Simulation summary

Crystal	Space group	Case	Method	Remark	Result	experiment
Ti$_2$Nb	#139	-	r2SCAN meta-GGA	-	V/N 17.4 Å³ per atom	-
ordered AlP$_{0.5}$Sb$_{0.5}$	#26	(001) biaxial strain, ε = +0.5%	r2SCAN meta-GGA	without LO-TO splitting	ω$_{max}$(Γ) 418 cm-1	-
MoVP	P-62m	on the lattice of NbVP	vdW-DF	-	density of states within about 0.2 eV of the Fermi energy 0.922 states/eV per atom	-
Sn$_2$HfGeN$_4$	#8	uniaxial [010] strain of +1%	r2SCAN meta-GGA	-	unit-cell edge length a 9.413 Å; lattice constant b 5.908 Å; c 5.270 Å; density ρ 7.298 g/cm^3; mean nearest-neighbor separation 1.979 Å; shortest Ge nearest-neighbour distance 1.828 Å	-
Sr$_2$P$_2$O$_7$ (strontium diphosphate)	#12	-	MACE-MPA-0 (machine-learned potential)	-	E$_{form}$ -2.91 eV per atom	-
RuIn$_3$	#136	sheared by +1.2% between the [001] and [110] axes	HSE06 hybrid DFT	-	computed E$_g$^dir 1.110 eV	-
In2GaAl2Sb5	R3m	-	r2SCAN meta-GGA	-	wavenumber of the lowest-lying optical phonon at the Brillouin zone centre (negative if imaginary) 29.57 cm-1	-
Ge6S2Te3Se	Cm	-	B3LYP	-	computed E$_g$^dir 1.097 eV	-
HfRu$_2$Si$_2$	#139	-	HSE06 hybrid DFT	-	density of states within about 0.2 eV of the Fermi energy 0.233 states/eV per atom; Hill shear modulus 98.64 GPa; isotropic Young's modulus in the Voigt–Reuss–Hill (VRH) scheme 256.8 GPa; elastic stiffness c11 345.3 GPa; elastic stiffness c12 165.2 GPa; elastic stiffness c13 139.6 GPa	-
LiNbO3-type magnesium metasilicate	-	at a pressure of 3 GPa	BLYP+D3(BJ)	-	computed E$_g$^dir 5.983 eV	MgSiO3 (enstatite, Pbca) at ambient pressure: band gap = 8.8 eV (300 K, normal-incidence specular reflectance)
BaHOCl	#186	-	DFT (PBEsol)	-	total (electronic + ionic) dielectric constant 7.5	-
ordered Mg$_{0.75}$Cd$_{0.25}$Te	#215	-	DD-r2SCANH	-	computed E$_g$^dir 3.194 eV	Mg0.75Cd0.25Te (alloy, F-43m): band gap = 2.8 eV (film)
HfNiPtPd	#47	-	HSE06 hybrid DFT	doubtful: it includes the strain energy of another functional's geometry	E$_{form}$ -0.93 eV per atom	-
CsCuAlF$_6$	#5	lattice fixed to that of CsAgAlF$_6$	DFT (PBEsol)	-	net magnetization 0.11 μB/atom	-
MgCdSSe	#25	(010) biaxial strain, ε = -0.8%	r2SCAN meta-GGA	-	strain energy 0.987 meV atom⁻¹; direction-averaged in-plane stress σ$_{ip}$ (positive for tension) -0.677 GPa	-
InGa$_3$As$_2$Sb$_2$	#38	-	r2SCAN meta-GGA	-	V/N 27.2 Å³ per atom	-